When Au3SF2 (Immm) is calculated with SevenNet-0 (machine-learned potential), the frequency of the highest optical mode at Γ in the computed cell is 225.8 cm-1.
When Rb2CdF2I2 (I4/mmm, #139) is calculated with HSE, the electron effective mass m* is 0.41 m_e.
We ran r²SCAN-L on Mn3B4 (Immm) and found that its mean density of states in a window of roughly ±0.4 eV centred on E_F is 0.441 states/eV per atom, its spin polarization near E_F is 10.14 % and its maximum site-projected spin moment is 2.209 μB. In experiments on it, the ordered moment is 2.92 μB (orthorhombic, for Mn, 4.2 K, Mn I site).
When TiCu2Al3 (Pm) is calculated with r²SCAN+SOC, the atomic volume is 14 Å³/atom.
We ran HSE on PbGe3Se2Te2 (Cm, #8) and found that its formation energy from the elements is -0.2 eV/atom.
We ran GGA-PBEsol on BaMgCu intermetallic (P4/nmm, #129) and found that its formation energy from the elements is 0.0 eV/atom.
When TaV2CN2 (Cm, #8) is calculated with GGA-PBEsol, the bulk modulus is 332 GPa.
We ran r²SCAN on CaZr2Ir2 intermetallic (I4/mmm, #139) ((001) biaxial strain, ε = -1.5%) and found that its mean density of states in a window of roughly ±0.2 eV centred on E_F is 0.664 states/eV per atom, its strain-induced change in total energy is 5.018 meV atom⁻¹ and its average in-plane stress (σ_xx + σ_yy)/2 (tensile > 0) is -2.554 GPa.
We ran GGA-PBEsol on CuIn3P2Se2 (P-4m2, #115) and found that its VRH shear modulus G is 26.67 GPa, its VRH Young's modulus is 70.34 GPa, its elastic tensor component C11 is 108.4 GPa, its elastic tensor component C12 is 33.48 GPa, its elastic tensor component C13 is 53.20 GPa and its elastic tensor component C33 is 85.68 GPa.
When Si4Ge3Sn (Cm, #8) ((001) biaxial strain, ε = -3%) is calculated with HSEsol (remark: doubtful), the calculated energy gap is 0.2 eV.
We ran HSE on Cu3AgSi2Se6 (P1, #1) and found that its mean separation ⟨d⟩ between silver and its 4 closest neighbors is 2.644 Å.
When the zinc thallium tin phosphide ZnTl2SnP4 (I-42m, #121) is calculated with MACE-MPA-0 (machine-learned potential), the atomic volume is 25 Å³/atom.
When B2 cesium iodide (2 GPa) is calculated with HSE, the calculated minimum direct band gap is 5.075 eV. As measured, CsI (CsCl type, Pm-3m) at ambient pressure has a band gap of 6.1 eV.
We ran MACE-MPA-0 (machine-learned potential) on Al2Cu2S2TeSe (Cm, #8) (in the Sc2Cu2S2TeSe lattice) (remark: without LO-TO splitting) and found that its highest optical phonon frequency at Γ is 363 cm-1.
When cubic mercury telluride (F-43m, #216) is calculated with r²SCAN (remark: without LO-TO splitting), the highest optical phonon frequency at Γ is 101 cm-1. In the lab, HgTe (zinc blende, F-43m) shows a highest zone-centre phonon of 116 cm⁻¹ (film, 1.5 K, resonant Raman scattering).
When BaSrCuAg intermetallic (F-43m, #216) is calculated with PET-OMat-S (machine-learned potential), the VRH shear modulus G is 10.58 GPa, the VRH Young's modulus is 27.97 GPa, the elastic tensor component C11 is 40.17 GPa, the elastic tensor component C12 is 19.24 GPa, the elastic tensor component C44 is 10.66 GPa and the ν_H is 0.322.
We ran GGA-PBEsol on AgNi2AlO4 (I-42m) (+2.4% biaxial strain in the (110) plane, other dimensions held) (remark: doubtful: the cells may differ in a second way, such as a distortion that only some of them made, so their differences needn't come from the stated change; without LO-TO splitting) and found that its highest optical phonon frequency at Γ is 667 cm-1.
When CsCl-type RhIn (Pm-3m, #221) ((110) biaxial strain, ε = -1.6%) is calculated with HISS, the lowest zone-center optical phonon frequency (negative if imaginary) is 172.2 cm-1.
When YGeNO2 (Imma, #74) is calculated with HSE, the atomic volume is 11 Å³/atom.
When the rubidium potassium copper arsenide RbK2Cu3As2 (R-3m, #166) is calculated with HSE, the calculated energy gap is 2.1 eV.
When the barium platinum phosphide BaPtP2 (P2/m, #10) is calculated with HISS+SOC, the atomic volume is 23 Å³/atom.
We ran MACE-MPA-0 (machine-learned potential) on zinc-blende mercury selenide (F-43m, #216) (-1% uniaxial deformation along [111]) (remark: without LO-TO splitting) and found that its highest optical phonon frequency at Γ is 106 cm-1. In experiments on unstrained HgSe (F-43m), the highest zone-centre phonon is 132 cm⁻¹ (far-infrared reflectivity).
When NbFeP (F-43m) is calculated with RPA@r²SCAN, the formation energy from the elements is -0.6 eV/atom.
We ran MACE-MPA-0 (machine-learned potential) on the molybdenum cobalt silicide MoCoSi (P-62m, #189) and found that its atomic volume is 12 Å³/atom.